First-principles data

According to r2SCAN meta-GGA, La17TiSn6O36 (P1, triclinic) has an average volume per atom of 17.3 Å3/atom.
At the r2SCAN meta-GGA level, Nb24B16P (I4/m, tetragonal) (NM calculation) shows an average volume per atom of 12.9 Å3/atom.
According to HSEsol, SnO2 (P3221, trigonal) has an average volume per atom of 17.2 Å3/atom. In experiments on SnO2 (P42/mnm), the volume is 11.91 Å³/atom (diffraction).
According to r2SCAN meta-GGA, Li2NiSn3O8 (R-3m) has an average volume per atom of 11.8 Å3/atom.
At the r2SCAN+D4 level, hexagonal W2N3 shows an average volume per atom of 11.2 Å3/atom.
According to r2SCAN meta-GGA, BaLa2O4 (Fd-3m, cubic) has an average volume per atom of 20.6 Å3/atom.
According to r2SCAN+rVV10, Na2Zn2Se3 (C2/c, monoclinic) has an average volume per atom of 22.8 Å3/atom.
According to r2SCAN meta-GGA, HeNi48N16 (P312) (no spin) has an average volume per atom of 9.6 Å3/atom.
According to r2SCAN+rVV10, GaSe2 (P-1) has an average volume per atom of 25.6 Å3/atom.
At the r2SCAN meta-GGA level, Ta5Ge3B (P63/mcm) shows an average volume per atom of 15.1 Å3/atom.
At the r2SCAN meta-GGA level, In24CrSi23O72 (C2, monoclinic) shows an average volume per atom of 13.4 Å3/atom.
According to r2SCAN+rVV10, ZrSnO4 (I41/a) has an average volume per atom of 11.4 Å3/atom.
At the HSE06 hybrid DFT level, Ba5Zn2(BO3)4F2 (C2/c, monoclinic) shows an average volume per atom of 14.7 Å3/atom.
At the r2SCAN+U level, Ni5MnO4(BO3)2 (Pmc21, orthorhombic) shows an average volume per atom of 9.2 Å3/atom.
According to r2SCAN+rVV10, Be2Ge2AsP3 (C2, monoclinic) has an average volume per atom of 17.9 Å3/atom.
At the r2SCAN+rVV10 level, Na4OBr2 (I4/mmm) shows an average volume per atom of 20.9 Å3/atom. In the lab, Na4OBr2 (I4/mmm) shows a volume of 21.77 Å³/atom (diffraction).
At the r2SCAN+U level, orthorhombic CrVO4 shows an average volume per atom of 11.5 Å3/atom. Measurements on it find a volume of 11.38 Å³/atom (diffraction).
According to r2SCAN meta-GGA, Zr8Al32C32O (P3m1, trigonal) (NM calculation) has an average volume per atom of 11.7 Å3/atom.
At the r2SCAN meta-GGA level, VCo2Ni (R-3m, rhombohedral) shows an average volume per atom of 10.9 Å3/atom.
According to r2SCAN+rVV10, PbBi6Te10 (R-3m, rhombohedral) has an average volume per atom of 34.9 Å3/atom. Experimentally, it has a volume of 33.75 Å³/atom (diffraction).
According to r2SCAN meta-GGA, NbO2 (P21/c) has an average volume per atom of 11.7 Å3/atom. In the lab, NbO2 (I41/a) shows a volume of 11.68 Å³/atom (diffraction).
At the r2SCAN+U level, MgMnGeO4 (P4122, tetragonal) shows an average volume per atom of 10.8 Å3/atom.
According to r2SCAN+rVV10, TlBi2Te4 (R-3m, rhombohedral) has an average volume per atom of 33.9 Å3/atom.
According to r2SCAN+U, CaAgVO4 (Pnma) has an average volume per atom of 13.9 Å3/atom. Measurements on it find a volume of 13.83 Å³/atom (diffraction).